Simulation summary

rhombohedral CIn2Te [R3m, No. 160] | PBEsol+D3(BJ) | DOS near EF (about ±0.2 eV): 0.017 states/eV per atom
willemite-II Si3N4 [I-43d], +3% biaxial strain in the (111) plane, other dimensions held | DFT-PBE | total (electronic + ionic) dielectric constant: 9.8 [measured: unstrained Si3N4 (amorphous): static permittivity 7 (low-frequency)]
rutile-type zirconia, (100)-plane biaxial strain: +2.4% | DFT-PBE (remark: without LO-TO splitting) | highest optical phonon frequency at Γ: 733 1/cm [measured: unstrained ZrO2 (monoclinic, P21/c): highest zone-centre phonon 757 cm⁻¹ (highest Raman-active mode, Raman spectroscopy)]
Bi2Se2Te, ultrathin sheet | DFT-r2SCAN | EA: 4.57 eV
B2 YRh [Pm-3m] | DFT-PBE | mean atomic volume: 20.2 Å³ per atom [measured: volume 19.77 Å³/atom (diffraction)]
tetragonal Ag2Mn3Zn5 [P4/mmm, No. 123] | DFT (LDA) | DOS near EF (about ±0.2 eV): 0.547 states/eV per atom | spin polarisation of the electronic states near the Fermi level: -37.13 % | maximum atom-resolved spin moment: 2.727 μ_B
orthorhombic FeSeTe [Pmn21, No. 31], +1.5% axial strain along [010] at fixed cross-section | DFT-PBEsol (remark: without LO-TO splitting) | highest optical phonon frequency at Γ: 287 1/cm
trigonal lanthanum scandate [P-3m1, No. 164] | HSEsol | calculated smallest valence-to-conduction band gap at the same k-point: 4.571 eV [measured: LaScO3 (Pnma): band gap 6.0 eV (onset of optical conductivity)]